Computed values

We ran BEEF-vdW on Nb2Ta2GeSi (space group P4mm, tetragonal) and found that its V/N is 17.2 Å3/atom. When WMn2Pt (space group P4/mmm, tetragonal) is calculated with PET-OMat-S (machine-learned potential), the V/N is 13.7 Å3/atom. We ran HSE06 hybrid DFT on Li2InBS4 (space group I-4, tetragonal) and found that its V/N is 18.7 Å3/atom. We ran r2SCAN meta-GGA on Mg3HgSe4 (space group P-43m, cubic) (+0.8% biaxial strain parallel to (111)) and found that its V/N is 27.2 Å3/atom. Experiment gives MgTiO3 (R-3) a volume of 10.26 Å³/atom (diffraction). We ran PET-OMAD-S (machine-learned potential) on lithium niobate-type magnesium titanate and found that its V/N is 10.1 Å3/atom. We ran DFT-LDA on PtRh2 (space group P-3m1, trigonal) and found that its V/N is 13.8 Å3/atom. We ran HSE03 on CdSc2S4 (space group P-42m, tetragonal) and found that its V/N is 26.8 Å3/atom. We ran GGA-PBEsol on CaWF6 (space group Fm-3m, cubic) and found that its V/N is 18.5 Å3/atom.